With DFT (r2SCAN), we obtain for Tl2Pt2O7 (Fd-3m) a computed energy gap of 1.06 eV.
Calculations on orthorhombic SrPd5Sn3 (Cmcm, #63) with DFT (r2SCAN) yield a magnetization M of 0.00 μ_B/atom.
Calculations on the rhombohedral Sr2Zr7O16(11-23) surface (R-3, #148) with DFT (r2SCAN) yield a surface energy per unit area of 0.94 J/m2.
Calculations on the point defect Fe_In in wurtzite indium antimonide with r²SCAN+rVV10, against HSE06's band edges yield an acceptor level position above Ev of 0.29 eV and an ionization energy of the deepest defect level, measured from the nearer band edge of 0.08 eV.
With band alignment in G0W0 (on r²SCAN's bands), we obtain for the LiNbO3-type zinc metastannate(11-20) surface a depth of the G0W0 conduction band minimum below the vacuum level at the most stable surface of 5.50 eV.
Calculations on the point defect H_i in keithconnite (Pd20Te7) with DFT (r2SCAN) yield a binding energy Eb of one inserted H atom of -0.22 eV, a partial atomic volume of a single added H atom of 5.9 Å3 and a net cell magnetic moment change ΔM for one added H atom of 0.00 Bohr magnetons.
With DFT (r2SCAN), we obtain for the monoclinic Zr8O2N3(20-1) surface (C2/m, #12) a surface energy per unit area of 1.50 J/m2.
With DFT (r2SCAN), we obtain for Sc3PdCu8 (P3m1) a compression modulus of 128 GPa.
With DD-r²SCANH with spin-orbit coupling, we obtain for rhombohedral Y3InO6 (R-3, #148) a computed energy gap of 6.38 eV. Experimentally, Y1.5In0.5O3 (alloy, Ia-3) has a band gap of 4.7 eV (film, UV-vis transmission).
Calculations on interstitial H in bismuthinite (Bi2S3) (Pnma) with the study of a defect in DD-RSH-CAM (with r²SCAN+rVV10's lattice and size correction) yield a defect acceptor ionization energy EA − EV from DD-RSH-CAM of 1.82 eV, a deepest defect level from the nearest band edge (DD-RSH-CAM) of 0.20 eV, a DD-RSH-CAM donor level of Hi below the conduction band minimum of 0.20 eV and a DD-RSH-CAM formation energy of H_i⁺ at the VBM referenced to H2 gas of -0.52 eV.
Calculations on PaOBr3 (C2/m) with r²SCAN+rVV10 yield a computed energy gap of 2.06 eV.
With r²SCAN+rVV10, we obtain for SnGe2As3 (P-3m1) a magnetization M of 0.00 μ_B/atom.
Calculations on the (31-1) surface of CsTlO (C2/m) with DFT (r2SCAN) yield a surface energy per unit area of 0.15 J/m2.
With an optimally tuned hybrid (PBE-based, with a spin-orbit correction), we obtain for orthorhombic GeSCl2 (Pnna, #52) a computed band gap indirectness (E_dir − Eg) from the optimally tuned hybrid of 0.08 eV.
With DFT (r2SCAN), we obtain for tetragonal TaMoB (P4/mbm, #127) a magnetization M of 0.00 μ_B/atom.
Calculations on the point defect Pt_Si in 9R perovskite barium metasilicate with the study of a defect (r²SCAN, against HSE06's band edges, with one trapped carrier's self-interaction removed) yield a ΔHf of the defect at EF = E_VBM + Eg/2 in its most favorable growth limit of -0.97 eV.